Crystal	Space group	Case	observed	Theory	Remark	Mean atomic volume [Å³ per atom]
AlCuMo₃Nb₃	R3, no. 146	-	-	DFT-LDA	-	15.4
Lu3AgO6	P2/m	-	-	DFT (PBEsol)	-	12.7
Sr₂CN₂F₂	P-3m1, no. 164	-	-	B1WC	-	16.5
wurtzite boron nitride	-	uniaxial [11-20] strain of +2.4%	unstrained BN (F-43m): volume 5.91 Å³/atom (diffraction)	GFN1-xTB (tight binding)	-	6.0
Ni₄PdSc	F-43m, no. 216	uniaxial [110] strain of +3%	-	DFT (PBEsol)	-	12.6
Al₃InSb₄	P-43m, no. 215	-	-	DFT (r2SCAN)	-	30.8
PbSrTl₂Br₆	R3, no. 146	-	-	r2SCAN+rVV10	-	37.6
Zn₃HgMgTe₅	R3m, no. 160	-	-	hybrid DFT (HSE06)	-	31.2
Cd₂OS	P3m1, no. 156	at p = 1.5 GPa	-	DFT-LDA	-	19.4
NbTi₂	I4/mmm, no. 139	-	-	BEEF-vdW	-	17.4
antiperovskite SnCa₃O	Pm-3m, no. 221	(110) biaxial strain, ε = +1.5%	unstrained SnCa3O (Pm-3m): volume 22.59 Å³/atom (diffraction)	r2SCAN+D3(BJ)	-	22.5
SrBaTe₂	P4/mmm, no. 123	uniaxial [001] strain of -2%	-	DFT (r2SCAN)	-	40.5
diplatinum silicide	Fm-3m, no. 225	-	Pt2Si (I4/mmm): volume 15.49 Å³/atom (diffraction)	r2SCAN+rVV10	-	15.3
Mg3ZnTe4	P-43m	+1.5% biaxial strain in the (111) plane	-	WC	-	32.6
Al₅PAs₄	Imm2, no. 44	-	-	PET-MAD-S 1.6 (machine-learned potential)	-	22.4
Ba10CaLa	I4/mmm	-	-	hybrid DFT (HSE06)	-	61.8
GaAl3Sb3As	Pmm2	-	-	r2SCAN+D4	-	27.3
Ga₂Pd₂Ge	P-3m1, no. 164	-	-	DFT (PBEsol)	-	16.3
Sn₃SiO₈	Immm, no. 71	-	-	rigid-ion Morse (force field)	-	11.1
NbTaAu₂Ag₄S₈	P-4m2, no. 115	(001) biaxial strain, ε = -3%	-	hybrid DFT (HSE06)	-	26.7
GeSi3C6	Cm	at 5 GPa	-	GFN1-xTB (tight binding)	doubtful: it relaxed to a cell whose proportions differ from the given one's by over 8%	10.2
Ga₄PAs₂Sb	I-4, no. 82	-	-	DFT (r2SCAN)	-	23.5
CaSb₂TiO₆	R3, no. 146	-	-	TM	-	14.5
Sn4SiGe5	R3m	-	-	r2SCAN+SOC	-	27.2
LiI2	P-1	-	-	DFT (PBEsol)	-	35.9
Pb2SnSTe2	P3m1	-	-	DFT-LDA	-	29.1
Zn₂CaPBr₃	Pm, no. 6	-	-	PET-OMAD-S+D3(BJ) (machine-learned potential)	-	25.0
cubic dimagnesium germanide	-	-	-	DFT (r2SCAN)	-	21.5
AlPt₂TiCa	I-4m2, no. 119	-	-	r2SCAN-L	-	19.4
Pb₄CdMgS₂Se₄	Cm, no. 8	-	-	rSCAN	-	27.6
Pt2Mo-type Ni₂V	Immm, no. 71	(010) biaxial strain, ε = -1.6%	unstrained Ni2V (Immm): volume 11.57 Å³/atom (diffraction)	MEAM (force field)	doubtful: it relaxed to a cell whose proportions differ from the given one's by over 8%	11.8
Si₆MoWCo₄	I4/mmm, no. 139	-	-	DFT (r2SCAN)	-	11.6